Compound & Symmetry & Case & Functional & Remark & Result & experiment \\
\hline
CsCl-type LaAg & - & - & rSCAN & - & mean atomic volume 27.8 Å^3/atom & volume = 26.58 Å³/atom (diffraction) \\
monoclinic ordered MgGe0.5Si0.5N2 & No. 7 & uniaxial strain ∥ [100]: -1.6% & PET-MAD-S 1.6+D3(BJ) (machine-learned potential) & - & energy difference ΔE with respect to the unstrained lattice 2.354 meV atom⁻¹; uniaxial stress σ (positive in tension) -4.161 GPa & - \\
orthorhombic Na5In3O4 & No. 25 & uniaxial strain ∥ [010]: +1% & revPBE & doubtful & DOS within ~0.4 eV of EF 0.126 states/eV per atom & - \\
trigonal BiCa2Cl & No. 156 & in the Ca2SbCl lattice & GW (G0W0 from PBEsol) & - & computed minimum direct band gap 1.418 eV & - \\
InGa4Sb5 & R3m & -1% uniaxial strain along [0001] & LDA & - & mean atomic volume 28.8 Å^3/atom & - \\
hexagonal Ga5NiLu3 & No. 189 & - & LDA & - & DOS within ~0.2 eV of EF 0.278 states/eV per atom & - \\
rhombohedral ordered Ge1.5Sn1.5N4 & No. 166 & - & revPBE & - & directionally averaged hole effective mass (harmonic mean) 0.714 m0 & - \\
orthorhombic Sn2V & No. 70 & uniaxial strain ∥ [010]: -0.8% & PET-OMAD-S (machine-learned potential) & - & mean atomic volume 19.5 Å^3/atom & unstrained Sn2V (Fddd): volume = 20.24 Å³/atom (diffraction) \\
orthorhombic TaYSr2F12 & No. 21 & - & BLYP & doubtful: it includes the strain energy of another functional's geometry & heat of formation -3.85 eV/atom & - \\
BaCoO2 & P3121 & - & PBE+U & - & lattice parameter a 5.914 Å; lattice parameter c 6.754 Å & a = 5.85, c = 6.73 Å (hexagonal, BaZnO2 type) \\
monoclinic V2Na2O5F2 & No. 15 & - & PBE+U & - & lattice parameter a 14.84 Å; b lattice parameter 8.716 Å; lattice parameter c 6.452 Å; β (conventional cell) 97.80 degrees & - \\
rhombohedral ordered Hg0.5Zn0.5Te & No. 160 & biaxially strained by -1% in the (11-20) plane & Stillinger-Weber (force field) & - & energy difference ΔE with respect to the unstrained lattice 1.468 meV atom⁻¹; average of the two in-plane principal stresses (tension taken as positive) -0.766 GPa & - \\